Calculations on rhombohedral Sn$_{7}$S$_{2}$Se$_{2}$Te$_{3}$ in R$\bar{3}$m with r²SCAN yield an E$_{f}$ of -0.3 eV/atom. Experimentally, CoGa (Pm-3m) at ambient pressure has a volume of 11.98 Å³/atom (diffraction). With r²SCAN, we obtain for CsCl-type CoGa (at a pressure of 20 GPa) an atomic volume of 11 Å^3/atom. With PBE+U, we obtain for orthorhombic Eu$_{2}$Y$_{4}$FeCu in Pmc2$_{1}$ a magnetic moment of 1.8 μB/atom. With AM05, we obtain for tetragonal ordered TiNi$_{2}$In$_{0.5}$Ga$_{0.5}$ in P4/mmm an average DOS within approximately ±0.2 eV of the Fermi level of 1.033 states/eV per atom. With MGGAC, we obtain for tetragonal Nb$_{4}$O$_{5}$ in P4$_{2}$/nmc (+1.2% (100) biaxial strain) an average DOS within approximately ±0.4 eV of the Fermi level of 0.297 states/eV per atom. Calculations on V3Hf2Ta3C8 in P2/m with PBEsol yield an average DOS within approximately ±0.4 eV of the Fermi level of 0.394 states/eV per atom. Calculations on monoclinic ordered Sc$_{0.25}$Ga$_{0.25}$Al$_{0.5}$N in C2/m with HSE06 yield a density ρ of 5.008 g/cm^3, an average nearest-neighbor distance of 2.043 angstrom, an a-axis lattice constant of 9.888 angstrom, a lattice parameter b of 2.980 angstrom, a cell parameter along the c axis of 5.133 angstrom and a conventional unit cell angle β of 99.87 deg. Calculations on trigonal BaFeRhO$_{6}$ in P312 (at a pressure of 3 GPa) with HSE06 (remark: doubtful) yield a magnetic moment of 0.1 μB/atom. With r2SCAN+rVV10, we obtain for trigonal ordered Hf$_{0.8}$Zr$_{0.2}$Se$_{1.6}$Te$_{0.4}$ in P3m1 an a-axis lattice constant of 3.798 angstrom, a cell parameter along the c axis of 31.70 angstrom, a density ρ of 7.096 g/cm^3, an average nearest-neighbor distance of 2.699 angstrom, a shortest bond length from Hf to its first coordination sphere of 2.649 angstrom and a largest Hf–ligand distance in the first coordination shell of 2.875 angstrom. With BLYP, we obtain for tetragonal LaYAgAl in P4mm an average DOS within approximately ±0.2 eV of the Fermi level of 0.762 states/eV per atom and a Fermi velocity averaged over the Fermi surface of 3.005 10⁵ m/s. Calculations on CaCu2SiSe3Te in Ama2 with PET-MAD-S 1.6 (machine-learned potential) yield a K$_{0}$ of 50 GPa. Calculations on monoclinic ordered LiBa$_{0.5}$Sr$_{0.25}$Ca$_{0.25}$P in C2/m (uniaxial ε_[100] = +1.5%, ε$_{⊥}$ = 0) with PET-OMat-S (machine-learned potential) yield an elastic strain energy of 1.075 meV per atom and a uniaxial normal stress (compression negative) of 0.982 GPa. Calculations on tetragonal Bi$_{2}$MnAlO$_{6}$ in P4/mmm with r²SCAN yield a density ρ of 8.871 g/cm^3, an average nearest-neighbor distance of 2.046 angstrom, an a-axis lattice constant of 5.411 angstrom, a cell parameter along the c axis of 3.810 angstrom and an average distance from the Mn site to its 6 nearest neighbors of 1.940 angstrom. With MACE-MPA-0 (machine-learned potential), we obtain for ScPt2Ga in P4/mmm a polycrystalline shear modulus in the Voigt-Reuss-Hill approximation of 44.31 GPa, a VRH-averaged elastic modulus E of 120.2 GPa, a C$_{11}$ of 168.0 GPa, a C$_{12}$ of 123.8 GPa, a C$_{13}$ of 100.6 GPa and a C$_{33}$ of 283.9 GPa. Calculations on Hf5NbAl2C4 in P3m1 with r²SCAN yield an average DOS within approximately ±0.4 eV of the Fermi level of 0.261 states/eV per atom. Calculations on orthorhombic Cu$_{2}$TiSeTe$_{2}$ in Cmc2$_{1}$ with PET-OMat-S (machine-learned potential) yield an E$_{f}$ of -0.4 eV/atom. Calculations on K2AuCuTe2 in C2/m with PBEsol yield a calculated min. direct gap of 1.323 eV. Calculations on trigonal Hg$_{2}$ZnSb$_{2}$ in P3m1 (+0.5% (0001) biaxial strain) with HSE06 yield an average DOS within approximately ±0.2 eV of the Fermi level of 0.318 states/eV per atom. Calculations on KDyO2 in R-3m with r²SCAN yield an E$_{f}$ of -2.9 eV/atom. With r²SCAN, we obtain for tetragonal ordered Al$_{0.8}$Ga$_{0.2}$P in I$\bar{4}$ a calculated min. direct gap of 2.400 eV. Calculations on tetragonal Na$_{3}$PO$_{4}$ in I$\bar{4}$2m (at the lattice parameters of Ag$_{3}$PO$_{4}$) with HSE06 yield a calculated min. direct gap of 5.513 eV. Calculations on monoclinic PbMg$_{2}$ZnSe$_{4}$ in Pm (at the lattice parameters of PbCd$_{2}$ZnSe$_{4}$) with GW (G0W0@r2SCAN) yield a calculated min. direct gap of 2.754 eV. With HSE06, we obtain for CaNbVO6 in Cm (+1.5% shear strain between [010] and [100]) a calculated min. direct gap of 4.076 eV and a median of the optical transition energies of 8.126 eV. With HSE06, we obtain for monoclinic FePd$_{8}$Cu$_{2}$ in C2/m (-2% (001) biaxial strain) an average DOS within approximately ±0.4 eV of the Fermi level of 0.390 states/eV per atom, a spin polarization near E$_{F}$ of -45.67 % and a max. atomic spin moment m$_{s}$ of 3.856 Bohr magnetons.